{"formula": "TiVO4", "sg": "Cmmm", "xc": "DFT (PBEsol)", "net spin moment [μB per atom]": 0.17}
{"formula": "HfZr5N6", "sg": "P-6m2", "case": "biaxially strained by +2.4% in the (10-10) plane", "xc": "DFT (r2SCAN)", "average volume per atom [Å³/atom]": 12.4}
{"formula": "K5AgSe3", "sg": "P-62m", "xc": "DFT (PBEsol)", "softest optical mode frequency at q = 0 (negative if unstable) [cm^-1]": 25.58}
{"formula": "In2AlP2Sb", "sg": "P3m1", "xc": "DFT (PBEsol)", "mass per unit volume [g/cm^3]": 4.629, "mean nearest-neighbor separation [Å]": 2.506, "lattice parameter a [Å]": 4.195, "lattice parameter c [Å]": 10.36, "average P-site bond length (4 nearest neighbors) [Å]": 2.512}
{"formula": "TaMo2CrN4", "sg": "P3m1", "xc": "MACE-MPA-0 (machine-learned potential)", "second-order elastic constant C44 [GPa]": 148.8, "VRH Poisson's ratio": 0.303, "longitudinal sound velocity v_l (polycrystalline) [km/s]": 7.565, "isotropic aggregate V_S [km/s]": 4.023, "θ_D from the mean sound velocity [K]": 621.9}
{"formula": "SnGeF8", "sg": "C2/m", "case": "-1% uniaxial strain parallel to [010]", "xc": "PBE0@PBE", "calculated lowest direct band-gap energy E_dir [eV]": 6.778}
{"formula": "ScCu2", "sg": "I4/mmm", "case": "biaxially strained by -1.6% in the (001) plane", "xc": "PET-MAD-S 1.6 (machine-learned potential)", "softest optical mode frequency at q = 0 (negative if unstable) [cm^-1]": 165.8}
{"formula": "TaSiC2", "sg": "P3m1", "xc": "PET-OMat-S (machine-learned potential)", "average volume per atom [Å³/atom]": 12.4}
{"formula": "Zr2HfGeO8", "sg": "Cm", "case": "at the lattice parameters of Zr2TiGeO8", "xc": "BLYP", "remark": "doubtful", "hole effective mass (harmonic mean over directions) [m₀]": 5.309}
{"formula": "Cu2O", "sg": "Pn-3m", "case": "+1.5% biaxial strain in the (001) plane", "observed": "unstrained Cu2O (cuprite, Pn-3m): band gap = 2.2 eV", "xc": "GW (G₀W₀@PBE)", "calculated lowest direct band-gap energy E_dir [eV]": 0.977}
{"formula": "hexagonal tantalum diboride", "case": "at 2 gigapascals", "observed": "TaB2 (P6/mmm) at ambient pressure: volume = 8.98 Å³/atom (diffraction)", "xc": "MACE-MPA-0 (machine-learned potential)", "average volume per atom [Å³/atom]": 9.1}
{"formula": "Cs2PbCl3I3", "sg": "R3m", "xc": "DFT (PBEsol)", "calculated energy gap [eV]": 0.00}
{"formula": "Fe5Pt3Ni2", "sg": "P4/mmm", "case": "+1.5% uniaxial strain parallel to [100]", "xc": "DFT (PBE)", "density of states N(E) averaged over approximately E_F ± 0.2 eV [states/eV per atom]": 0.712, "electron spin polarization in an energy window around E_F [%]": -53.53, "maximum atom-resolved spin moment [Bohr magnetons]": 2.924}
{"formula": "Mg3AlGaO6", "sg": "R3m", "xc": "DFT (PBEsol)", "electron effective mass m* [m₀]": 0.33}
{"formula": "W4S3Se5", "sg": "P3m1", "case": "P3m1-type order, 10% pairs of dissimilar atoms", "xc": "PBE+D3(BJ)", "mass per unit volume [g/cm^3]": 8.975, "mean nearest-neighbor separation [Å]": 2.483, "lattice parameter a [Å]": 3.231, "lattice parameter c [Å]": 25.10}
{"formula": "tetragonal hafnium dioxide", "case": "+0.8% uniaxial strain parallel to [100]", "observed": "unstrained HfO2 (phase not stated): band gap = 6.07 eV", "xc": "B3LYP", "calculated energy gap [eV]": 6.59}
{"formula": "MgZn4S4Se", "sg": "R3m", "case": "biaxially strained by +2.4% in the (0001) plane", "xc": "hybrid DFT (HSE06)", "calculated energy gap [eV]": 2.86}
{"formula": "InAl3O6", "sg": "Cm", "xc": "DFT (PBEsol)", "average volume per atom [Å³/atom]": 10.6}
{"formula": "VCo4Ni3Si4", "sg": "Pm", "xc": "DFT (PBEsol)", "average volume per atom [Å³/atom]": 10.7}
{"formula": "rock salt ytterbium(II) selenide", "case": "(001)-plane biaxial strain: +3%, cell clamped out of plane", "xc": "DFT (PBEsol)", "remark": "without LO-TO splitting", "top zone-centre optical mode [cm^-1]": 142}
{"formula": "MgZn2O3", "sg": "P3m1", "case": "at 8 GPa", "xc": "DFT (PBEsol)", "remark": "doubtful", "static ε_r": 7.7}
{"formula": "HfRuP", "sg": "P-62m", "observed": "a = 6.414, c = 3.753 Å (ordered Fe2P type)", "xc": "DFT (PBEsol)", "lattice parameter a [Å]": 6.368, "lattice parameter c [Å]": 3.744, "mass per unit volume [g/cm^3]": 11.76, "mean nearest-neighbor separation [Å]": 2.512, "shortest Hf–neighbor distance in the first coordination shell [Å]": 2.650, "largest Hf–ligand distance in the first coordination shell [Å]": 3.316}
{"formula": "strontiofluorite (strontium difluoride)", "xc": "GW (G₀W₀@PBE)", "calculated energy gap [eV]": 10.24}
{"formula": "MgZnO2", "sg": "Pmc21", "case": "+3% uniaxial strain along [100], other dimensions held", "xc": "DFT (r2SCAN)", "static ε_r": 7.5}